DFT results

PBEsol run on rhombohedral Ti5SiN8 (space group R-3m, rhombohedral), at 10 GPa finished: cell length a = 5.864 Å, lattice constant c = 14.03 Å, crystal density = 4.524 g/cm^3, mean nearest-neighbor separation = 1.915 Å, mean distance between the Ti site and its first-shell neighbors = 1.983 Å
PBE+D3(BJ) run on Al2AsSb (space group P3m1) finished: S-wave velocity of the polycrystalline material = 2.899 km/s, Debye temperature from elastic constants = 324.1 K
PBE run on trigonal lanthanum yttrium oxide (space group P3m1, trigonal), +1.2% uniaxial strain along [1-100] finished: computed minimum direct band gap = 4.416 eV
PBEsol run on trigonal LuAgZnP2 (space group P3m1, trigonal) finished: min. optical phonon freq. at Γ (imag. as negative) = 85.27 cm-1
revPBE run on rhombohedral yttrium chromite (space group R3c, rhombohedral) finished: net magnetization = 0.00 μ_B/atom
PBE run on Pd2AlSi2 (space group P-3m1), on the lattice of Co2AlSi2 finished: computed bandgap energy = 0.00 eV
LDA run on WMoO6, sheet, +1.6% biaxial strain in its plane finished: average electron effective mass = 0.67 m_0
Stillinger-Weber (force field) run on CdHgSe2 (space group P3m1), -0.75% uniaxial strain along [1-100] finished: energy relative to the unstrained structure = 0.344 meV per atom, applied uniaxial stress (σ > 0 for tension) = -0.519 GPa
WC run on Al4P3Sb (space group Cm) finished: volume = 22.7 Å³ per atom
PBE+D3 run on Sb2Se3 (space group Pnma) finished: volume = 28.2 Å³ per atom [measured: volume 27.09 Å³/atom (diffraction)]
PBE run on orthorhombic CsPbSnCl5 (space group Fmmm, orthorhombic) finished: enthalpy of formation = -1.39 eV/atom
SevenNet-0 (machine-learned potential) run on rhombohedral Mg2TiSiO6 (space group R3, rhombohedral) finished: GH = 83.36 GPa, Hill-averaged Young's modulus = 214.6 GPa, elastic constant C11 = 320.0 GPa, elastic constant C12 = 138.7 GPa, elastic constant C13 = 82.83 GPa, elastic constant C33 = 277.8 GPa
rigid-ion Morse (force field) run on monoclinic ZrTi3O8 (space group P2/m, monoclinic) finished: volume = 11.0 Å³ per atom
PBEsol run on Hf4SeS7, sheet finished: mean nearest-neighbor separation = 2.540 Å, thickness between the outermost atoms = 3.079 Å, cell length a = 7.227 Å, mean bond length between the Hf site and its 6 nearest neighbours = 2.549 Å
PBEsol run on tetragonal Hg5S4Se (space group I-4m2, tetragonal) finished: min. optical phonon freq. at Γ (imag. as negative) = 18.59 cm-1
PBE+D3(BJ) run on InSbSe2Te (space group R3m), +2% biaxial strain in the (0001) plane, other dimensions held finished: min. optical phonon freq. at Γ (imag. as negative) = 40.04 cm-1
r2SCAN run on monoclinic W3MoGeSi7 (space group Cm, monoclinic), +2.4% biaxial strain in the (001) plane (remark: doubtful) finished: energy relative to the unstrained structure = 24.72 meV per atom
PBEsol run on rhombohedral Li2TaNbO6 (space group R3, rhombohedral) finished: volume = 10.5 Å³ per atom
PBEsol run on orthorhombic Ga3PAs2 (space group Pmm2, orthorhombic), +3% biaxial strain in the (100) plane finished: volume = 22.8 Å³ per atom
PBE run on monoclinic AuCu5Sn6 (space group C2/m, monoclinic), +3% biaxial strain in the (010) plane, other dimensions held finished: electronic DOS in a window of about ±0.4 eV centered on the Fermi energy = 0.408 states/eV per atom, energy relative to the unstrained structure = 16.87 meV per atom, mean biaxial stress (tension positive) = 4.330 GPa
PET-MAD-S 1.6 (machine-learned potential) run on triclinic silica (space group P1, triclinic) finished: volume = 17.0 Å³ per atom [measured: volume 14.74 Å³/atom (diffraction)]
PBE run on PdNiGe2 (space group Pmn21), +3% uniaxial strain along [010], other dimensions held finished: electronic DOS in a window of about ±0.2 eV centered on the Fermi energy = 0.294 states/eV per atom
PBEsol run on hexagonal germanium (space group P63/mmc, hexagonal) finished: volume = 18.4 Å³ per atom [measured: Ge (Fd-3m): volume 22.63 Å³/atom (298 K, diffraction)]
PBEsol run on orthorhombic Zn5SSe3Te (space group Imm2, orthorhombic), +1.5% biaxial strain in the (001) plane finished: cell length a = 4.079 Å, b = 4.080 Å, lattice constant c = 27.70 Å, crystal density = 5.212 g/cm^3, mean nearest-neighbor separation = 2.446 Å, shortest Se nearest-neighbour distance = 2.455 Å
PBE run on orthorhombic Cr2AlSn2 (space group Cmce, orthorhombic) finished: enthalpy of formation = 0.12 eV/atom
PBE run on rhombohedral Ru4Ge3C (space group R3, rhombohedral), +1.5% uniaxial strain along [0001] finished: cell length a = 7.047 Å, lattice constant c = 7.825 Å, crystal density = 9.388 g/cm^3, mean nearest-neighbor separation = 2.198 Å, shortest C nearest-neighbour distance = 2.052 Å, longest center-to-vertex distance in the C coordination polyhedron = 2.148 Å
r2SCAN run on orthorhombic cobalt arsenide (space group Cmc21, orthorhombic) finished: electronic DOS in a window of about ±0.4 eV centered on the Fermi energy = 0.588 states/eV per atom
PET-MAD-S 1.6 (machine-learned potential) run on rhombohedral GeSb2SeTe3 (space group R3m, rhombohedral) finished: enthalpy of formation = 0.04 eV/atom
PBEsol run on HFeSe2 (space group Pnnm), +1.5% biaxial strain in the (100) plane finished: net magnetization = 0.20 μ_B/atom
PBEsol run on LaVO3 (space group R-3c), +3% shear strain between [11-20] and [1-100] finished: net magnetization = 0.40 μ_B/atom
PET-OMat-S (machine-learned potential) run on beta-brass (ZnCu) (space group Pm-3m) finished: GH = 33.03 GPa, Hill-averaged Young's modulus = 90.42 GPa, elastic constant C11 = 122.7 GPa, elastic constant C12 = 110.7 GPa, elastic constant C44 = 83.53 GPa, ν (Hill average) = 0.369 [measured: shear modulus 36.9 GPa (298 K, Hill average of single-crystal elastic constants, ultrasonic), C11 129.1 GPa (bcc, single crystal, ordered), C12 109.7 GPa (bcc, single crystal, ordered), C44 82.3 GPa (0 K, ultrasonic pulse-echo down to 4.2 K), Poisson's ratio 0.356 (298 K, adiabatic, Hill average of single-crystal elastic constants, ultrasonic); ZnCu (bcc): Young's modulus 98.067 GPa (polycrystal)]
HSE06@PBE run on cubic sodium tantalate (space group Pm-3m, cubic) finished: computed bandgap energy = 4.14 eV [measured: NaTaO3 (orthorhombic, Pnma): band gap 4.1 eV (direct)]